Computed values

Formula & Symmetry & System & measured & Theory & Remark & Atomic volume [Å³ per atom] \\
\hline
CsMnCoCl6 & P312, No. 149 & - & - & MACE-MPA-0 (machine-learned potential) & - & 31.3 \\
Y2ZnMnO6 & C2/m, No. 12 & spins alternating (110) planes & - & GGA-PBEsol & - & 10.9 \\
Zr3Sn & P63/mmc, No. 194 & - & Zr3Sn (Pm-3n): volume = 22.31 Å³/atom (diffraction) & GGA-PBEsol & - & 21.5 \\
C5H6O2 & P21/c, No. 14 & - & volume = 9.14 Å³/atom (163 K, diffraction) & rVV10 & doubtful: two programs disagree under rVV10 & 8.6 \\
MnTaMoIr & P4/nmm, No. 129 & - & - & rVV10 & - & 15.6 \\
Mn2InTaO6 & R3 & - & - & GGA-PBEsol & - & 11.6 \\
V2Ir3Hg & P4/mmm & - & - & r²SCAN & - & 15.0 \\
Eu2MgZnAl6 & C222 & - & - & HISS & - & 21.9 \\